At the DFT-PBEsol level, In₂Sb [P6₃/mmc] shows a volume of 26 Å³/atom.
At the r2SCAN+rVV10 level, vanadium diboride [P6₃/mmc] shows a volume of 8 Å³/atom. When VB2 (P6/mmm) is measured, the volume is 7.93 Å³/atom (295 K, diffraction).
According to DFT (r2SCAN), Mg₂Au₄Se₃S₅ [P1] has a volume of 21 Å³/atom.
At the DFT (r2SCAN) level, Pb3CGe2 [I-4m2] shows a volume of 27 Å³/atom.
According to DFT (r2SCAN), LiZrSe₂ [P-3m1] has a volume of 20 Å³/atom.
At the DFT (LDA) level, KTlS [P3m1] shows a volume of 29 Å³/atom.
At the PET-MAD-S 1.6 (machine-learned potential) level, Zr₂InAl [P4/mmm] shows a volume of 21 Å³/atom.
According to DFT (LDA), Ti₂ZnSn [P4/mmm] has a volume of 16 Å³/atom.